When Pd₂Cu (I4/mmm, no. 139) is calculated with MEAM (force field), the mean atomic volume is 13.3 A^3/atom.
We ran r2SCAN on In2Ga3PAs4 (Imm2) and found that its mean atomic volume is 24.4 A^3/atom.
We ran r2SCAN+D3(BJ)-ATM on Sr₂Ca₃Zn₂ (C2/m, no. 12) and found that its mean atomic volume is 35.9 A^3/atom.
We ran r2SCAN on NaBaAgSnSe4 (I-4) and found that its mean atomic volume is 29.2 A^3/atom.
When CoPd₈ (I4/mmm, no. 139) is calculated with EAM (force field), the mean atomic volume is 14.4 A^3/atom.
When In₃GaS₆ (P1, no. 1) is calculated with PBEsol, the mean atomic volume is 24.8 A^3/atom.
When Y2PTe (Cmcm) is calculated with PET-MAD-S 1.6 (machine-learned potential), the mean atomic volume is 26.3 A^3/atom.
We ran PET-OMAD-S+D3(BJ) (machine-learned potential) on K₃RbCd₂Cl₄Br₄ (Amm2, no. 38) and found that its mean atomic volume is 29.9 A^3/atom.
When MoWRh₆Al₄ (I4/mmm, no. 139) is calculated with HSE06, the mean atomic volume is 13.5 A^3/atom.
When TiPt₂Zn₂ (C2/m, no. 12) is calculated with PET-OMat-S (machine-learned potential), the mean atomic volume is 15.0 A^3/atom.
In experiments on Sc2RuIn (P4/mmm), the volume is 19.23 Å³/atom (293 K, diffraction). We ran PBEsol on Sc2RuIn (P4/mmm) and found that its mean atomic volume is 18.8 A^3/atom.
When Mg₂Cd₃S₄Te (R3m, no. 160) is calculated with r2SCAN+rVV10, the mean atomic volume is 26.0 A^3/atom.
We ran PET-OMat-S (machine-learned potential) on TiCu₂ (P6₃/mmc, no. 194) and found that its mean atomic volume is 13.7 A^3/atom.
When Ti₃MoIr₂ (Cmmm, no. 65) is calculated with PET-MAD-S 1.6 (machine-learned potential), the mean atomic volume is 15.1 A^3/atom.
When CsRbLi₂Mo₂O₈ (P3, no. 143) is calculated with r2SCAN, the mean atomic volume is 18.6 A^3/atom.
When YTaSe₄ (C2/c, no. 15) is calculated with MACE-MPA-0 (machine-learned potential), the mean atomic volume is 25.3 A^3/atom.
When Rb₂LiAlH₆ (Fm-3m, no. 225) is calculated with r2SCAN, the mean atomic volume is 13.1 A^3/atom.
When AgZn₂AlSe₄ (Pm, no. 6) is calculated with HSE06, the mean atomic volume is 24.2 A^3/atom.
When HfTiNi₂Si₂ (Pmn2₁, no. 31) is calculated with SevenNet-0 (machine-learned potential), the mean atomic volume is 14.0 A^3/atom.
We ran PET-OMat-S (machine-learned potential) on Nb₃TaCo₄Si₄ (Pmm2, no. 25) and found that its mean atomic volume is 13.8 A^3/atom.
We ran r2SCAN on Ca₂MgAsBi (Cmc2₁, no. 36) and found that its mean atomic volume is 28.8 A^3/atom.
We ran r2SCAN+D3(BJ) on Mg2Rh6C (Fm-3m) and found that its mean atomic volume is 13.3 A^3/atom.
We ran PBEsol on KAlSe₂ (C2/c, no. 15) and found that its mean atomic volume is 29.1 A^3/atom.
When Y₈Ni₄AlGa₃ (I4/mmm, no. 139) is calculated with r2SCAN, the mean atomic volume is 21.1 A^3/atom.